DFT results

An atomically thin sheet of GaInSe2 (+4.8% equibiaxial in-plane strain) was studied in PET-OMat-S (machine-learned potential) (remark: without LO-TO splitting), where its top optical phonon equals 232 cm-1.
Within DFT-PBEsol, Al2BiLaO6 in No. 155 is found to have a calculated band gap of 2.6 eV.
ZrGe2SiS8 in No. 12 was studied in SevenNet-0 (machine-learned potential) (remark: doubtful: it relaxed to a cell whose proportions differ from the given one's by over 8%), where its lowest optical phonon at the zone centre (negative if imaginary) equals -158.7 cm⁻¹.
Sb4O3S3 in C2 was studied in PBE+D3, where its energy of formation equals -0.6 eV/atom.
Within r²SCAN+SOC, cubic AlF3 is found to have a shear modulus (Hill average) of 85.60 GPa, a Young's modulus (Hill average) of 213.6 GPa, an elastic constant C11 of 334.1 GPa, an elastic constant C12 of 44.44 GPa, an elastic constant C44 of 59.33 GPa and a Poisson's ratio (Hill average) of 0.247.
WIn6O12 in No. 148 (under uniaxial strain of -1% in the [11-20] direction) was studied in HSE06@PBE, where its calculated smallest direct gap equals 3.663 eV.
Within HSE03, an atomically thin sheet of Ga2Te2ClI is found to have a calculated band gap of 2.4 eV.
C49-TiSi2 (under biaxial strain of +1.5% in the (010) plane, other dimensions fixed) was studied in DFT-PBE, where its density of states within about 0.2 eV of the Fermi level equals 0.285 states/eV per atom, its energy relative to the unstrained cell equals 7.051 meV/atom and its mean in-plane stress, positive in tension equals 5.282 GPa.
GeSb2Te4 in No. 119 was studied in DFT-PBE (remark: without LO-TO splitting), where its top optical phonon equals 99 cm-1. In experiments on GeSb2Te4 (alloy, R-3m), the highest zone-centre phonon is 172.5 cm⁻¹ (film, Raman scattering at 633 nm).
Zr3C2 in No. 160 was studied in DFT-PBE, where its energy of formation equals -0.8 eV/atom.
Within optB88-vdW, Cd2SeTe in No. 115 (remark: without LO-TO splitting) is found to have a top optical phonon of 159 cm-1.
Within LAK, Ge4WSiO8 in No. 10 (remark: doubtful: it includes the strain energy of another functional's geometry) is found to have an energy of formation of -1.6 eV/atom.
bcc Fe was studied in DFT-PBE, where its lattice constant a equals 2.829 Å, its density equals 8.195 g/cm³, its mean distance to the nearest neighbour equals 2.450 Å, its shortest distance from Fe to its first shell of neighbours equals 2.450 Å and its longest distance from Fe to its first shell of neighbours equals 2.450 Å. When it is measured, a = 2.866 Å (bcc, 293 K, high-purity iron) and the density is 7.87 g/cm³ (α, bcc, 298 K).
Al2TaTi in No. 156 ((0001) biaxial strain, ε = +2.4%) was studied in SevenNet-l3i5 (machine-learned potential), where its volume equals 18 Å³/atom.
MoWNb2S8 in No. 156 ((0001) biaxial strain, ε = +2%) was studied in PBE+D3(BJ) (remark: doubtful), where its density of states within about 0.4 eV of the Fermi level equals 0.358 states/eV per atom.
Within DFT-PBEsol, Mn2RbAsSe in No. 119 (remark: not the ground state) is found to have a calculated band gap of 0.0 eV.
Mg2SnSiO6 in R3 (-1.5% biaxial strain in the (0001) plane) was studied in SevenNet-0 (machine-learned potential), where its energy relative to the unstrained cell equals 6.331 meV/atom and its mean in-plane stress, positive in tension equals -6.508 GPa.
Within DFT-PBEsol, Cu2GaAlO4 in P-3m1 (-1% uniaxial strain along [0001]) is found to have a calculated smallest direct gap of 2.196 eV.
YScLa2O6 in No. 123 was studied in DFT-PBE (remark: doubtful: it includes the strain energy of another functional's geometry), where its energy of formation equals -3.1 eV/atom.
Within DFT (LDA), NiFe3B2 in No. 42 (under uniaxial strain of -3% in the [001] direction) is found to have a density of states within about 0.2 eV of the Fermi level of 0.841 states/eV per atom, a spin polarisation near the Fermi level of -24.21 % and a largest spin moment on one atom of 1.941 μB.
TaMnBa2O6 in No. 123 was studied in DFT-PBE, where its volume equals 14 Å³/atom.
CuBiTe2 in R3m (at 4 GPa) was studied in DFT-r2SCAN, where its density of states within about 0.2 eV of the Fermi level equals 0.503 states/eV per atom and its mean Fermi velocity equals 6.787 10⁵ m/s.
NiPS3 in C2/m (+3% biaxial strain in the (001) plane) was studied in vdW-DF-cx, where its net moment equals 0.0 μB/atom.
Within DFT-PBEsol, IrMn3N in No. 221 (remark: doubtful) is found to have a lattice constant a of 3.715 Å, a density of 12.01 g/cm³ and a mean distance to the nearest neighbour of 2.012 Å. Experimentally, it has a = 3.913 Å (cubic antiperovskite).
Within DFT-PBEsol, SnCs2PCl in No. 187 (at the lattice parameters of Cs2TiPCl) (remark: doubtful) is found to have a density of states within about 0.2 eV of the Fermi level of 0.414 states/eV per atom.
Within DFT-r2SCAN, KScZr2O6 in Amm2 is found to have a mean electron mass of 1.63 m_e.
Within DFT-PBEsol, CsMnH3 in Pm-3m is found to have an energy of formation of 0.1 eV/atom.
Within DFT-PBEsol, a sheet of PtSSe (remark: doubtful) is found to have an ionization energy of 6.0 eV.
Within DFT-PBE, GeC4Si3 in No. 156 (at 5 gigapascals) is found to have a volume of 11 Å³/atom.
Within HSE06@PBE, zinc blende ZnS in No. 216 is found to have a calculated smallest direct gap of 3.385 eV. In the lab, ZnS (F-43m) shows a band gap of 3.68 eV (zinc blende, direct, bulk).
CsAu3Se2 in P-3m1 (-1.5% biaxial strain in the (10-10) plane) was studied in HSE06@PBE, where its calculated smallest direct gap equals 2.300 eV.
Within DFT-PBEsol, monoclinic HfO2 in No. 14 (under biaxial strain of +4.5% in the (001) plane, other dimensions fixed) is found to have a calculated band gap of 3.9 eV. Measurements on unstrained HfO2 (monoclinic, P21/c) find a band gap of 5.7 eV.